ZrV<sub>3</sub>N<sub>4</sub> (space group Cmmm, no. 65) / PET-OMat-S (machine-learned potential) (remark: not the ground state) / E<sub>form</sub> -1.15 eV per atom
MgGeN<sub>2</sub> (magnesium germanium nitride) (space group Pna2<sub>1</sub>, no. 33), at the lattice parameters of MgSiN<sub>2</sub> / HSE06@PBE / calculated energy gap 4.90 eV; vs observed: MgGeN2 (Pna21): band gap 4.28 eV (film, optical transmittance)
NiAs-type PtSb (space group P6<sub>3</sub>/mmc, no. 194), -1% (11-20) biaxial strain / PBE / calculated energy gap 0.00 eV; vs observed: unstrained PtSb (B8_1, P63/mmc): band gap 0 eV (a metal, no gap)
InGa<sub>5</sub>AlSb<sub>7</sub> (space group R3m, no. 160) / PBE / volume 30.9 Å³ per atom